{"compound": "ordered CoNiAs0.25P0.75", "space_group": "I4mm", "method": "PBEsol", "volume [Å^3/atom]": 11.1}
{"compound": "ZnAuHf", "space_group": "P-6m2", "method": "PET-OMat-S (machine-learned potential)", "volume [Å^3/atom]": 17.8}
{"compound": "Pt8Ta", "space_group": "I4/mmm", "system": "-0.8% uniaxial strain along [100]", "method": "PBEsol", "volume [Å^3/atom]": 15.1}
{"compound": "Ga2Ir2YMg", "space_group": "P-3m1", "method": "vdW-DF3-opt2", "volume [Å^3/atom]": 17.5}
{"compound": "Ta2WSiC4", "space_group": "P3m1", "system": "+0.8% biaxial strain in the (0001) plane", "method": "LDA", "volume [Å^3/atom]": 12.7}
{"compound": "Al2SrB2O7", "space_group": "R32", "measured": "volume 13.84 Å³/atom (diffraction)", "method": "PBEsol", "volume [Å^3/atom]": 13.9}
{"compound": "ordered ScSe0.75S0.25", "space_group": "Pm-3m", "method": "revTPSS", "volume [Å^3/atom]": 19.6}
{"compound": "Cr3Si-type AlMo3", "method": "LAK", "volume [Å^3/atom]": 15.7}
{"compound": "Mn3Ir3CrV", "space_group": "P-6m2", "method": "HISS", "volume [Å^3/atom]": 12.4}
{"compound": "KScO2", "space_group": "P63/mmc", "method": "LDA", "volume [Å^3/atom]": 12.9}
{"compound": "ScYSeS", "space_group": "Pm", "method": "BEEF-vdW", "volume [Å^3/atom]": 21.2}
{"compound": "zirconium disulfide (ZrS2)", "space_group": "R-3m", "system": "at 0.5 GPa", "method": "rev-vdW-DF2", "volume [Å^3/atom]": 22.7}
{"compound": "ZrSSe", "space_group": "P3m1", "method": "optB88-vdW", "volume [Å^3/atom]": 24.2}
{"compound": "BiNaK2", "space_group": "P6_3/mmc", "method": "MACE-MPA-0 (machine-learned potential)", "volume [Å^3/atom]": 40.9}
{"compound": "ZnLiSO4F", "space_group": "C2/c", "method": "r2SCAN+D3(BJ)-ATM", "volume [Å^3/atom]": 10.9}
{"compound": "MgO2", "space_group": "Pnnm", "method": "PET-MAD-S 1.6 (machine-learned potential)", "volume [Å^3/atom]": 9.6}
{"compound": "In2AuAgS4", "space_group": "I-4", "method": "PBEsol", "volume [Å^3/atom]": 23.7}
{"compound": "orthorhombic Ni3Ta", "measured": "volume 12.22 Å³/atom (diffraction)", "method": "MACE-MPA-0 (machine-learned potential)", "volume [Å^3/atom]": 12.4}
{"compound": "GaZr4Hf", "space_group": "P4/mmm", "method": "r²SCAN", "volume [Å^3/atom]": 21.7}
{"compound": "ordered ZnGePSb0.5As0.5", "space_group": "P1", "system": "+0.8% biaxial strain in the (001) plane", "method": "r²SCAN", "volume [Å^3/atom]": 22.7}
{"compound": "AuScSe2", "space_group": "P-3m1", "method": "PBEsol", "volume [Å^3/atom]": 20.7}
{"compound": "TiAg2In", "space_group": "F-43m", "method": "rMS-RPBEl", "volume [Å^3/atom]": 18.1}
{"compound": "Al3AuPd2", "space_group": "P4/mmm", "method": "optB88-vdW", "volume [Å^3/atom]": 15.1}
{"compound": "Mg2Te3O", "space_group": "P21", "method": "r²SCAN", "volume [Å^3/atom]": 28.2}
{"compound": "9R-zinc sulfide", "space_group": "R3m", "measured": "ZnS (P63mc): volume 19.81 Å³/atom (diffraction)", "method": "HSE06", "volume [Å^3/atom]": 20.0}
{"compound": "CaZrO3", "space_group": "R-3c", "measured": "CaZrO3 (Pm-3m): volume 12.99 Å³/atom (diffraction)", "method": "PBEsol", "volume [Å^3/atom]": 13.0}
{"compound": "rhenium triboride (ReB3)", "space_group": "R-3m", "method": "WC", "volume [Å^3/atom]": 9.1}
{"compound": "Ir3EuB2", "space_group": "P6/mmm", "method": "HSE06", "volume [Å^3/atom]": 13.5}
{"compound": "ordered In0.25Ga0.25Al0.5Sb", "space_group": "Cm", "method": "r2SCAN+D3(BJ)-ATM", "volume [Å^3/atom]": 30.3}
{"compound": "CuAuCo", "space_group": "P3m1", "method": "WC", "volume [Å^3/atom]": 13.5}
{"compound": "VZr3CN", "space_group": "Imm2", "method": "MACE-MPA-0 (machine-learned potential)", "volume [Å^3/atom]": 15.4}
{"compound": "Ag3CuAl2", "space_group": "Pm", "method": "r²SCAN", "volume [Å^3/atom]": 15.5}